First-principles data

| Formula | Symmetry | Case | Theory | Remark | Result | expt. |
|---|---|---|---|---|---|---|
| Ag3Al2GaO6 | C2/m | - | vdW-DF2 | - | E_form -1.95 eV atom⁻¹ | - |
| monoclinic ordered Al0.25Ga0.75P0.5Sb0.5 | No. 5 | (100) biaxial strain, ε∥ = -3%, ε⊥ = 0 | GGA-PBEsol | doubtful | ⟨ε∞⟩ 12.65; n∞ (orientational average) 3.557 | - |
| tetragonal ordered AlSb0.5As0.5 | No. 123 | - | OFR2 | - | density of electronic states g(E) within roughly 0.4 eV on either side of the Fermi level 0.443 states/eV per atom | - |
| ZrSi2-type HfGe2 | - | - | MACE-MPA-0 (machine-learned potential) | - | volume per atom 17.8 Å³/atom | volume 18.03 Å³/atom (diffraction) |
| rhombohedral ordered Hg0.25Zn0.75S0.75Se0.25 | No. 160 | - | GGA-PBEsol | - | lowest Γ-point phonon frequency excluding acoustic modes (imaginary reported as negative) 44.55 cm-1 | - |
| Sr2OsGa | R3m | - | r²SCAN | - | density of electronic states g(E) within roughly 0.2 eV on either side of the Fermi level 0.705 states/eV per atom; direction-averaged Drude plasma frequency 3.274 eV; Drude plasma frequency for light polarized in the basal plane 3.369 eV; intraband plasma frequency ωp (E ∥ c) 3.076 eV; orientation-averaged ρλ product 20.94 10⁻¹⁶ Ω m²; ρ0λ within the basal plane 21.17 10⁻¹⁶ Ω m² | - |
| SrLaKSSe2 | Cmcm | - | r2SCAN+D3(BJ)-ATM | - | effective mass of electrons 0.76 mₑ | - |
| trigonal hafnium titanium tin oxide (HfTiSnO6) | No. 149 | - | r²SCAN | - | volume per atom 11.4 Å³/atom | - |
| tetragonal calcium scandium sulfide (CaScS2) | No. 123 | - | GGA-PBEsol | without LO-TO splitting | highest phonon wavenumber at q = 0 (without LO–TO splitting) 353 cm-1 | - |
| rhombohedral CaS2O6 | No. 146 | - | r2SCAN+D3(BJ) | - | effective mass of electrons 0.98 mₑ | - |
| tetragonal hafnium zirconium titanium nitride (HfZr4TiN6) | No. 99 | - | PBEsol+DMFT | - | largest persistent d-electron local moment in the paramagnet 0.160 Bohr magnetons; maximum short-time (τ = 0) d-shell moment 1.439 Bohr magnetons; quasiparticle mass renormalisation 1.088 | - |
| tetragonal intermetallic ScTiAl6 | No. 123 | - | GGA-PBEsol | - | volume per atom 16.1 Å³/atom | - |